DFT results

formula, space group, case, method, remark, result, observed
Fe3CoMnNi intermetallic, "P4mm, #99", -, DFT-LDA, -, cell volume per atom 9.9 Å³/atom, -
La2NiLiSb4, P-4m2, -, r2SCAN meta-GGA, -, calculated band gap 0.00 eV, -
lead tin titanium oxide (Pb3SnTi2O9), "Cmmm, #65", -, DFT (PBEsol), doubtful, electron effective mass m* 1.17 m_0, -
MoMn intermetallic, "Cmmm, #65", -, DFT-LDA, -, calculated band gap 0.00 eV, -
Li4AgInSn2 intermetallic, "R-3m, #166", -0.75% strain applied along the [11-20] axis, DFT (PBE), -, DOS within ~0.2 eV of EF 0.332 states/eV per atom; total energy per atom referenced to zero strain 0.144 meV atom⁻¹; uniaxial tensile stress (negative in compression) -0.273 GPa, -
wurtzite CdSe, -, -, DFT (PBEsol), without LO-TO splitting, highest Γ-point phonon frequency 186 cm^-1, -
CeHf, R-3m, -, PET-OMat-S (machine-learned potential), -, min. optical phonon freq. at Γ (imag. as negative) 41.20 cm^-1, -
ordered Sn0.125Si0.875, "R3, #146", -, GFN1-xTB (tight binding), -, min. optical phonon freq. at Γ (imag. as negative) 65.13 cm^-1, -
HfSnSiGeO8, "I-4m2, #119", -, DFT (PBE), doubtful: it includes the strain energy of another functional's geometry, formation energy from the elements -2.26 eV per atom, -
strontium calcium chromium oxide (SrCa3CrO6), "C2/c, #15", -, PBE+U, -, total magnetic moment per atom 0.18 μ_B/atom, -
tin molybdenum telluride (SnMo2Te6), "P-3m1, #164", -, rev-vdW-DF2, "doubtful: the average over energy may be far from the value at the Fermi level itself, and can even change the other way", DOS within ~0.2 eV of EF 0.619 states/eV per atom, -
NaGa4, I4/mmm, -, PBE+D3(BJ), -, cell volume per atom 19.7 Å³/atom, volume 20.17 Å³/atom (diffraction)
FeBiSbTe4, -, sheet, DFT (PBE), -, electron work function 4.42 eV, -
NaH, Fm-3m, "+2.4% uniaxial strain along [001], other dimensions held", DFT (PBEsol), without LO-TO splitting, highest Γ-point phonon frequency 534 cm^-1, "unstrained NaH (Fm-3m): highest zone-centre phonon 500.3 cm⁻¹ (powder, zone-centre TO phonon)"
Hf3P2Se2S, Amm2, -, DFT (PBE), -, unit-cell edge length a 3.540 Å; unit-cell edge length b 12.58 Å; lattice constant c 7.318 Å; theoretical density 8.027 g/cm³; average nearest-neighbor distance 2.588 Å; shortest Se nearest-neighbour distance 2.583 Å, -
lanthanum praseodymium chloride (LaPrCl6), "P-6, #174", +0.8% biaxial strain parallel to (0001), r2SCAN meta-GGA, -, largest atomic spin magnetic moment 1.855 Bohr magnetons, -